Computed values

| formula | symmetry | method | result | experiment |
|---|---|---|---|---|
| CdHg11S12 | Pm | Stillinger-Weber (force field) | VRH shear modulus G 25.46 GPa; E_VRH 67.89 GPa; ω_max(Γ) of the simulation cell 359.0 cm⁻¹; mixing energy relative to CdS and HgS in the R3m structure -0.004 meV/atom; ν (Hill average) 0.333; longitudinal sound speed in the polycrystalline material 3.697 km/s | - |
| CuAl2-type NiTa2 | No. 140 | EAM (force field) | VRH shear modulus G 50.54 GPa; E_VRH 137.5 GPa; elastic stiffness c11 231.3 GPa; elastic stiffness c12 181.9 GPa; elastic stiffness c13 122.3 GPa; elastic stiffness c33 194.5 GPa | - |
| Sb2Te3 | No. 12 | BEEF-vdW | VRH shear modulus G 14.27 GPa; E_VRH 34.95 GPa; ν (Hill average) 0.225 | Sb2Te3 (R-3m): shear modulus 18 GPa (polycrystal, 300 K, resonant ultrasound), Young's modulus 45 GPa (polycrystal, 300 K, resonant ultrasound) |
| Ta3Ga2N | P4132 | PET-MAD-S 1.6 (machine-learned potential) | VRH shear modulus G 117.0 GPa; E_VRH 291.5 GPa; elastic stiffness c11 316.9 GPa; elastic stiffness c12 128.6 GPa; elastic stiffness c44 135.2 GPa; ν (Hill average) 0.246 | - |
| As2Ba3Ca3P4 | No. 189 | DFT-PBEsol | VRH shear modulus G 24.59 GPa; E_VRH 62.69 GPa; elastic stiffness c11 72.52 GPa; elastic stiffness c12 30.67 GPa; elastic stiffness c13 32.09 GPa | - |
| Al4Ca2PdPt5 | No. 65 | DFT-r2SCAN | VRH shear modulus G 73.76 GPa; E_VRH 188.5 GPa; mixing energy relative to CaPt3Al2 and CaPd3Al2 in the P6/mmm structure -4.854 meV/atom; ν (Hill average) 0.278; longitudinal sound speed in the polycrystalline material 4.905 km/s; shear sound speed (polycrystalline) 2.721 km/s | - |
| Cr4MoSc | No. 216 | SevenNet-l3i5 (machine-learned potential) | VRH shear modulus G 53.54 GPa; E_VRH 147.9 GPa; elastic stiffness c11 267.8 GPa; elastic stiffness c12 177.8 GPa; elastic stiffness c44 60.16 GPa; ν (Hill average) 0.381 | - |
| Cd4MgSeTe4 | No. 8 | PET-OMat-S+D3(BJ) (machine-learned potential) | VRH shear modulus G 12.28 GPa; E_VRH 33.50 GPa; ν (Hill average) 0.364 | - |
| Hf2Mg3N6Zr | No. 12 | DFT-PBEsol | VRH shear modulus G 138.4 GPa; E_VRH 335.5 GPa; mixing energy relative to MgHfN2 and MgZrN2 in the R-3m structure 0.966 meV/atom; ν (Hill average) 0.212; longitudinal sound speed in the polycrystalline material 7.096 km/s; shear sound speed (polycrystalline) 4.289 km/s | - |
| As2Ca2Ra | No. 164 | PET-MAD-S 1.6 (machine-learned potential) | VRH shear modulus G 21.56 GPa; E_VRH 54.67 GPa; elastic stiffness c11 68.98 GPa; elastic stiffness c12 29.16 GPa; elastic stiffness c13 24.95 GPa; elastic stiffness c33 58.58 GPa | - |
| ScSiY | No. 139 | SevenNet-l3i5 (machine-learned potential) | VRH shear modulus G 31.17 GPa; E_VRH 82.39 GPa; elastic stiffness c11 99.33 GPa; elastic stiffness c12 68.51 GPa; elastic stiffness c13 51.97 GPa; elastic stiffness c33 154.1 GPa | - |
| SiWZr | No. 62 | PET-MAD-S 1.6 (machine-learned potential) | VRH shear modulus G 115.9 GPa; E_VRH 286.3 GPa; ν (Hill average) 0.235; longitudinal sound speed in the polycrystalline material 5.796 km/s; shear sound speed (polycrystalline) 3.412 km/s; Debye temperature from elastic wave velocities 439.1 K | - |